Simulation summary

| crystal | symmetry | case | functional | remark | result | expt. |
|---|---|---|---|---|---|---|
| In4Ga3AlSb8 | P-4m2 | - | DFT-r2SCAN | doubtful: the gap is so narrow that the bands may be inverted | electron effective mass m* 0.02 mₑ | - |
| Ti2Ru2In | P4/mbm | - | DFT-r2SCAN | - | calculated energy band gap 0.00 eV | - |
| C7H7NO3Te | P-1 | - | N12 | doubtful: it includes the strain energy of another functional's geometry | ΔE_f -0.12 eV per atom | - |
| InVO4 | Cmcm | - | DFT-HSE06 | - | calculated minimum direct energy gap 4.840 eV; direction-averaged hole mass m_h (harmonic mean) 1.399 mₑ | - |
| Au2CuGa | P4/mmm | - | PET-OMat-S (machine-learned potential) | - | lowest optical phonon frequency at Γ (imaginary shown as negative) 19.77 cm⁻¹ | - |
| Ba3SrO4 | Amm2 | - | DFT-HSE06 | - | unit-cell edge length a 4.246 Å; length of lattice vector b 9.979 Å; c 9.796 Å; ρ_calc 4.510 g/cc; mean NN distance 2.487 Å | - |
| HfFeH | Pmma | - | DFT-PBEsol | - | atomic volume 10.8 Å³/atom | - |
| Ni3Ag6Sn2Bi | P3m1 | - | DFT-HSE06 | - | atomic volume 17.5 Å³/atom | - |
| MgZnO2 | Cm | ε_biax = +1.6% in the (001) plane, all other strains zero | DFT-r2SCAN | - | mean NN distance 1.988 Å; minimum distance from Zn to its nearest neighbors 1.987 Å; distance from zinc to the furthest atom in its first coordination sphere 2.018 Å | - |
| ZrSn3TeS7 | Pm | - | rev-vdW-DF2 | - | density of states within about 0.4 eV of the Fermi energy 0.135 states/eV per atom | - |
| SrCO3 (strontium carbonate) | R32 | - | RS-DDH | - | calculated energy band gap 8.26 eV | - |
| NpSi3 | P4/mmm | ε_biax = +2.4% in the (001) plane | OFR2 | - | density of states within about 0.4 eV of the Fermi energy 0.990 states/eV per atom; largest atomic spin magnetic moment 2.702 μ_B; ΔE vs. the undeformed cell 13.02 meV per atom; mean in-plane stress σ_∥ (positive = tensile) 5.295 GPa | - |
| Pd (palladium) | Im-3m | - | HSEsol | - | density of states within about 0.2 eV of the Fermi energy 0.911 states/eV per atom; mean carrier speed at the Fermi energy 6.966 10⁵ m/s | - |
| SrCd2P2 | P-3m1 | - | HSE06@PBE | - | calculated energy band gap 1.55 eV | band gap 1.29 eV (a direct gap, at 298 K, by photoluminescence, on a powder) |
| chalcopyrite CuAlSe2 | I-42d | +3% biaxial strain in the (100) plane | DFT-HSE06 | - | atomic volume 22.4 Å³/atom | unstrained CuAlSe2 (I-42d): volume 21.54 Å³/atom (diffraction) |
| ScMnC2 | P4/nmm | - | DFT-PBEsol | - | ρ_calc 5.118 g/cc; mean NN distance 1.768 Å; unit-cell edge length a 3.288 Å; c 7.438 Å; avg. NN distance at the Mn site (4 neighbors) 2.056 Å | - |